| compound | symmetry | system | functional | remark | result | experiment |
|---|---|---|---|---|---|---|
| Au₂CuZn | P4/mmm, tetragonal | - | LDA | - | lowest optical phonon at the zone centre (negative if imaginary) 82.14 cm⁻¹ | - |
| MgSnO3 | P21/m | -2.4% uniaxial strain along [010] | optB88-vdW | - | energy relative to the unstrained cell 4.990 meV/atom; uniaxial stress, positive in tension -4.866 GPa | - |
| W₃Ta | Pmm2, orthorhombic | - | r2SCAN | - | electron-phonon coupling constant λ 0.575; electrons' mean free path at 300 K 3.874 nm | - |
| Zr₂CrN | R3̄m, rhombohedral | - | SevenNet-0 (machine-learned potential) | - | volume 16.3 Å³/atom | - |
| ordered Sc₀.₇₅Al₀.₂₅N | Pm3̄m, cubic | at 4 GPa | vdW-DF-C09 | - | calculated band gap 0.30 eV | - |
| In₆GaSb₂As₅ | R3m, rhombohedral | - | PET-OMAD-S (machine-learned potential) | - | formation energy -0.16 eV/atom | - |
| NbCd2Ag | P4/mmm | - | HSE06 | - | calculated band gap 0.00 eV | - |
| Fr₂PBr₅ | I4mm, tetragonal | - | PBEsol | - | formation energy -1.20 eV/atom | - |
| CuGaAl | F4̄3m, cubic | - | TPSS | - | calculated band gap 0.00 eV | - |
| ordered ZrW₀.₅Mo₁.₅N₃ | P312, trigonal | - | r2SCAN | - | density 9.564 g/cm³; mean distance to the nearest neighbour 2.198 Å; lattice constant a 5.057 Å; lattice constant c 5.787 Å; mean distance from the W site to its 6 nearest neighbours 2.177 Å | - |
| HgWN2 | P63/mmc | - | HSE06 | - | density of states within about 0.2 eV of the Fermi level 0.262 states/eV per atom | - |
| LiLaTe₂ | P3̄m1, trigonal | - | PBEsol+D3(BJ)+SOC | - | electron effective mass 0.53 m_e | - |
| AlGeO3 | P-31m | - | MS-B86bl | - | hole mass (harmonic mean over directions) 0.669 m_e | - |
| CdCo2O3 | P3m1 | - | HSE06 | not the ground state | bulk modulus 127 GPa | - |
| CsRbMg2As2 | P4mm | on the lattice of CsRbMg2P2 | HSE06 | - | calculated smallest direct gap 2.151 eV | - |
| Ti2InSi | P4/mmm | - | r2SCAN | - | density 5.970 g/cm³; mean distance to the nearest neighbour 2.726 Å; lattice constant a 2.881 Å; lattice constant c 7.996 Å; mean distance from the Si site to its 12 nearest neighbours 2.743 Å | - |
| Sn₂Si₂CGe₃ | Amm2, orthorhombic | - | PBEsol | - | volume 21.7 Å³/atom | - |
| Zn5Se2Te3 | I-4m2 | - | PET-OMAD-S (machine-learned potential) | - | formation energy -0.49 eV/atom | - |
| Hf2Zr2TiCrN6 | C2 | - | HSE06 | not the ground state | volume 11.0 Å³/atom | - |
| Y3AsTe2 | P-3m1 | -0.75% biaxial strain in the (0001) plane | r2SCAN+SOC | - | density of states within about 0.2 eV of the Fermi level 0.446 states/eV per atom; energy relative to the unstrained cell 0.970 meV/atom; mean in-plane stress, positive in tension -0.765 GPa | - |
| RhNi₂Mg₃ | P4/mmm, tetragonal | - | PBEsol+DMFT | - | largest lasting moment of a d shell in the paramagnet 0.056 μB; largest instantaneous moment of a d shell 0.960 μB; mass enhancement of the quasiparticles 1.215 | - |
| ordered Hg₀.₅Zn₀.₅SiBi₂ | I4̄, tetragonal | - | SevenNet-l3i5 (machine-learned potential) | - | formation energy 0.26 eV/atom | - |
| Ca2SeF2 | I4/mmm | - | r2SCAN+D3(BJ) | - | volume 17.2 Å³/atom | - |
| Hf₂ZrS₄Te₂ | P3m1, trigonal | at 4 GPa | HSE06+D3(BJ) | - | density of states within about 0.2 eV of the Fermi level 0.184 states/eV per atom | - |
| TaSi₂C₃ | P3m1, trigonal | +1% uniaxial strain along [0001] | r2SCAN | - | volume 11.7 Å³/atom | - |
| 2H-VS2 | P63/mmc | - | BEEF-vdW | without LO-TO splitting | highest zone-center phonon 422 cm-1 | VS2 (P-3m1): highest zone-centre phonon 390 cm⁻¹ (powder, 5 K, far-infrared absorption in a CsI pellet) |
| CaO₂ | Immm, orthorhombic | - | MACE-MPA-0 (machine-learned potential) | - | lowest optical phonon at the zone centre (negative if imaginary) 218.6 cm⁻¹ | - |
| Ge₈SiC | Imm2, orthorhombic | -3.6% biaxial strain in the (001) plane | r2SCAN | - | volume 19.2 Å³/atom | - |
| Sc₃AuGa₃Si₂ | P6̄2m, hexagonal | - | PBEsol | without LO-TO splitting | highest zone-center phonon 316 cm-1 | - |
| Ge₃Si₆C | Cm, monoclinic | -1.5% uniaxial strain along [001] | MACE-MPA-0 (machine-learned potential) | without LO-TO splitting | highest zone-center phonon 488 cm-1 | - |
| Ru₂O₃ | R3̄c, rhombohedral | - | r2SCAN | - | calculated band gap 0.00 eV | - |
| Ca2SnGeS4 | P2/m | - | GLLB-SC | - | hole mass (harmonic mean over directions) 0.464 m_e | - |